LiZnCdGaSe4 (I-4) by DFT-PBEsol -> mean atomic volume 24 Å^3/atom
Ba2YAgO4 (P4/mmm), P = 10 GPa by PET-OMat-S (machine-learned potential) -> mean atomic volume 19 Å^3/atom
Nb3S (Pm-3n) by PET-OMAD-S (machine-learned potential) -> mean atomic volume 16 Å^3/atom
Na2SrSe2 (P-3m1) by DFT (r2SCAN) -> mean atomic volume 28 Å^3/atom
HfSHCl (R3m) by r2SCAN+D3(BJ) -> mean atomic volume 17 Å^3/atom
Pt2Ni3Al5 (P4/mmm) by DFT-PBEsol -> mean atomic volume 13 Å^3/atom
HfAl2F8 (C2/m) by DFT (LDA) -> mean atomic volume 13 Å^3/atom
Al3BN3P (Cm) by DFT (r2SCAN) -> mean atomic volume 11 Å^3/atom
Zr2GaC (P6_3/mmc) by DFT-PBEsol -> mean atomic volume 17 Å^3/atom
Ta3PbC (Cmcm) by DFT-PBEsol -> mean atomic volume 17 Å^3/atom
C6H8N2O2 (P2_1/c), biaxial ε∥ = -1%, (010) plane by r2SCAN+D3(BJ) -> mean atomic volume 8 Å^3/atom [lab value: unstrained C6H8N2O2 (P21/c): volume 9.13 Å³/atom (100 K, diffraction)]
ordered AgAl0.5In0.5O2 (P2/m) by DFT-PBEsol -> mean atomic volume 13 Å^3/atom